Simulation summary

1. AuCu3-type TmPt3: optB88-vdW lattice constant a 4.092 Å [observed: a = 4.04 Å (X-ray powder diffraction)]
2. Cl1 Cr1 O1 (Pmmn): r2SCAN meta-GGA formation energy -2.01 eV/atom [observed: formation enthalpy = -139 kcal/mol]